DFT results

At the DFT-PBE level, ZB GaAs shows a computed minimum direct band gap of 0.155 eV. Experimentally, it has a band gap of 1.42 eV (zincblende, 300 K, spectroscopic ellipsometry).

At the DFT (LDA) level, a neutral Mo vacancy in MoVS2Se2 (space group P3m1) (24-atom cell) shows a near-Fermi-level density of states (DOS, window half-width ≈ 0.4 eV) of 0.711 states/eV per atom, a net spin magnetisation per cell of 0.000 μB and a maximum spin magnetic moment on a single atom of 0.000 μB.

According to DFT-PBEsol, an O_C center (site 2 of 2) in rhombohedral Hf4C3N (space group No. 166) (1-in-12 replacement) has a near-Fermi-level density of states (DOS, window half-width ≈ 0.4 eV) of 0.199 states/eV per atom.

At the PBE+D3(BJ) level, a 2D sheet of monoclinic TiVS4 (space group No. 10) (1-layer-thick film) shows a mean nearest-neighbour (NN) spacing of 2.371 angstrom, a z_max − z_min of the atomic positions of 2.948 angstrom, a cell parameter a of 3.253 angstrom and a b-axis lattice constant of 5.639 angstrom.

According to DFT-PBE, hexagonal TaC (space group No. 194) has a near-Fermi-level density of states (DOS, window half-width ≈ 0.4 eV) of 0.382 states/eV per atom.

According to DFT-r2SCAN, monoclinic CsRbLi4I6 (space group No. 12) has a hole effective mass (harmonic mean over directions) of 0.791 m_0.

At the DFT-PBEsol level, orthorhombic ordered Hf0.25Ti0.75Si2 (space group No. 21) shows a cell parameter a of 8.289 angstrom, a b-axis lattice constant of 8.617 angstrom and a lattice parameter c of 4.829 angstrom.

According to DFT-r2SCAN, monoclinic MgPdPt2N3F3 (space group No. 6) has a computed band-gap energy of 0.00 eV.

According to DFT-HSE06, tetragonal ordered Mg0.5Cd0.5Te (space group No. 122) has a computed band-gap energy of 2.39 eV.

According to MS2, the monoclinic In3Al2GaP3As3(010) surface (space group No. 8) (18.4 Å thick film) has a CBM depth below vacuum of 4.11 eV.

According to DFT (LDA), the (10-10) surface of W2Mo (space group P-3m1) (15.4 Å film) has a mean nearest-neighbour (NN) spacing of 2.626 angstrom, a vertical distance between the film's topmost and bottommost nuclei of 13.71 angstrom and a shortest interatomic contact of 2.519 angstrom.

According to PW91, a sheet of GeBiSbSe4 (space group R3m) (2 layers) (remark: doubtful) has a vacuum work function of 4.77 eV.

According to DFT (LDA), the trigonal AuGaTe2(11-20) surface (space group No. 156) (4.4 Å thick film) has an IP of 5.54 eV.

According to DFT-PBEsol, orthorhombic ZrTiNbN3 (space group No. 44) (remark: doubtful: it includes the strain energy of another functional's geometry) has a formation enthalpy of -1.65 eV atom⁻¹.

At the DFT-PBE level, a B_C center (site 1 of 5) in rhombohedral Hf2WTi2C5 (space group No. 160) (x_B = 20%) shows a near-Fermi-level density of states (DOS, window half-width ≈ 0.4 eV) of 0.302 states/eV per atom.

At the DFT-PBE level, monoclinic ordered Hf0.4Zr0.2Ti0.4N (space group No. 12) (remark: doubtful: it includes the strain energy of another functional's geometry) shows a formation enthalpy of -1.93 eV atom⁻¹.

According to DFT-PBEsol, the (110) surface of W6Mo (space group C2/m) (13.0 Å film) has a computed band-gap energy of 0.00 eV.

According to DFT-PBEsol, a neutral Pt_Ni center (site 2 of 2) in tetragonal PtNiCuAl3 (space group No. 139) (24-site supercell) has a near-Fermi-level density of states (DOS, window half-width ≈ 0.4 eV) of 0.267 states/eV per atom.

At the DFT (LDA) level, a 2D sheet of rhombohedral Sb2Te3 (space group No. 166) (2 ML) shows a hole effective mass (harmonic mean over directions) of 0.113 m_0.

According to PET-OMat-S (machine-learned potential), orthorhombic NbWMo2 (space group No. 65) (remark: without LO-TO splitting) has a highest Γ-point phonon frequency of 244 cm^-1.

According to DFT-PBE, orthorhombic K2PbPCl (space group No. 65) has an average volume per atom of 34.5 Å3/atom.

According to DFT-PBEsol, a (0001) surface slab of La3Sc (slab thickness of about 8 Å) has a near-Fermi-level density of states (DOS, window half-width ≈ 0.2 eV) of 2.002 states/eV per atom.

At the DFT-PBEsol level, the C11b NbSi2(001) surface (16.4 Å thick film) shows a vacuum work function of 4.25 eV. Experimentally, NbSi2 (P6222) has a work function of 4.19 eV (298 K).

According to DFT-HSE06, a 2D sheet of monoclinic ZrSnS4 (space group No. 10) (1-layer-thick film) has a computed band-gap energy of 1.12 eV.